First-principles data

| Crystal | Space group | System | Theory | Remark | Result | experiment |
|---|---|---|---|---|---|---|
| w-InN | - | C on the N site, on 1 of 18 sublattice sites | GGA-PBEsol | doubtful | net spin magnetisation per cell 0.060 μ_B; largest on-site spin moment 0.013 μ_B | - |
| 3C-SiC (1 1 0) | F-43m | slab thickness 4.6 Å, H-passivated | HSE06@PBE | - | electron affinity 2.17 eV | - |
| CoNiSi2 | Pmn21 | (010) surface, 10.3 Å film | r²SCAN | doubtful: it includes the strain energy of another functional's geometry | specific surface energy 2.85 J m⁻² | - |
| ordered Ge0.375Si0.625 | P3m1 | P on the Ge site (site 3 of 3), on 1 of 12 sublattice sites | GGA-PBEsol | - | energy of substitution 0.27 eV | - |
| Cd2AsCl | P3m1 | (11-20) surface, 8.8 Å film | GGA-PBE | doubtful: it includes the strain energy of another functional's geometry | specific surface energy 0.11 J m⁻² | - |
| ordered GaAs0.8Sb0.2 | Cm | neutral antisite As on the Ga sublattice (site 5 of 5), 30-atom simulation cell, with respect to the elemental phases | r²SCAN | doubtful: it includes the strain energy of another functional's geometry | E_f 1.99 eV | - |
| GeP3 | R-3m | (10-11) surface, 15.4 Å film | PET-MAD-S 1.6 (machine-learned potential) | - | specific surface energy 0.49 J m⁻² | - |
| Hf2ZrSe6 | P-3m1 | P substituting for Se (site 1 of 3), 1 in 24 | HSE | - | computed maximum gap around the Fermi energy 0.245 eV; computed energy gap between occupied and unoccupied states 0.000 eV | - |
| ordered PtS0.5SeTe0.5 | Pm | Bi on the Se site (site 1 of 2), dopant: Bi, 12.5% | r2SCAN+rVV10 | - | density of states within about 0.4 eV of the Fermi energy 0.237 states/eV per atom | - |
| ordered Cd0.5Zn0.5Se0.5Te0.5 (11-20) | R3m | d_slab = 6.4 Å | GGA-PBEsol | - | specific surface energy 0.35 J m⁻² | - |
| InAl2N3 | P3m1 | Cd substituting for Al (site 2 of 4), 1 in 12 | AM05 | doubtful: it includes the strain energy of another functional's geometry | energy of substitution 4.92 eV | - |
| alpha-quartz GeO2 | P3221 | - | GGA-PBEsol | - | average volume per atom 13.7 Å3/atom | volume 13.53 Å³/atom (diffraction) |
| wurtzite CdTe | P63mc | (10-10) surface, 7.9 Å film | LDA | - | electron affinity 4.14 eV | CdTe (F-43m): electron affinity 4.28 eV |
| MgTe | - | (10-10) slab, about 7 Å thick, with sulfur in place of the outermost tellurium | PBE+D3(BJ) | - | electron affinity 4.16 eV | - |
| VNbO4 (1 0 0) | P-421m | d_slab = 9.4 Å | GGA-PBEsol | - | specific surface energy 1.05 J m⁻² | - |
| GeSi5 | P2/m | B on the Si site (site 5 of 5), dopant: B, 10% | GGA-PBEsol | - | unit cell dimension a 5.362 Å; unit cell dimension b 3.753 Å; lattice parameter c 11.29 Å; average bond length at the dopant site (4 nearest neighbors) 2.075 Å; atomic volume change ΔΩ/Ω0 -7.426 % | - |
| KCu4S3 | P4/mmm | I substituting for S (4-fold site), 1 in 12 | LDA | doubtful: it includes the strain energy of another functional's geometry | energy of substitution 0.24 eV | - |
| ordered PbS0.5Te0.5 (11-20) | P3m1 | d_slab = 6.5 Å | GGA-PBEsol | - | ionization potential 4.64 eV | - |
| W2Ni3Si | P63/mmc | - | GGA-PBE | - | unit cell dimension a 4.751 Å; lattice parameter c 7.545 Å | - |
| BeZn2SSe2 (11-20) | P3m1 | d_slab = 7.6 Å | GGA-PBEsol | - | electron affinity 3.38 eV | - |
| Sn2CGe (11-20) | R3m | d_slab = 3.9 Å | LDA | - | ionization potential 4.76 eV | - |
| ScGeBiTe4 | R3m | Ti on the Sc site, on 1 of 4 sublattice sites | r2SCAN+rVV10 | - | computed maximum gap around the Fermi energy 0.245 eV; computed energy gap between occupied and unoccupied states 0.000 eV | - |
| TiZrCN | P4/mmm | - | LDA | doubtful: it includes the strain energy of another functional's geometry | formation energy per atom -1.45 eV atom⁻¹ | - |
| rock-salt LaAs | Fm-3m | (110) surface, 6.6 Å film | r²SCAN | - | work function Φ 3.40 eV | - |
| HfNi2Si2 | I4/mmm | (100) surface, 7.4 Å film | revPBE | - | density of states within about 0.2 eV of the Fermi energy 0.809 states/eV per atom | - |
| zinc blende Si0.5Ge0.5 | - | neutral Ge interstitial, 32-atom supercell, Ge-rich conditions | r²SCAN | - | E_f 4.06 eV | - |
| SnGe4C | P3m1 | Sb substituting for Sn, 1 in 4 | GGA-PBE | - | density of states within about 0.4 eV of the Fermi energy 0.197 states/eV per atom | - |
| Y3Sc4N7 | R3m | Sr on the Y site (site 3 of 3), on 1 of 9 sublattice sites | GGA-PBEsol | doubtful: it relaxed to a cell whose proportions differ from the given one's by over 8% | energy of substitution 3.77 eV | - |
| Pd3CuSn4 (10-10) | P-3m1 | d_slab = 10.7 Å | optB88-vdW | - | work function Φ 4.23 eV | - |
| GeSiN2O (1 0 0) | P21 | d_slab = 14.4 Å | GGA-PBEsol | - | specific surface energy 1.72 J m⁻² | - |
| alpha-Ti (0001) | - | d_slab = 6.9 Å | GGA-PBE | - | work function Φ 4.49 eV | work function 4.45 eV (hcp, (0001) face) |
| rhombohedral MoS2 | - | two-dimensional (2D) nanosheet, 3-layer-thick film | LAK | doubtful | ionization potential 5.60 eV | MoS2 (2H monolayer, P63/mmc): ionisation energy 6.02 eV (monolayer, UPS) |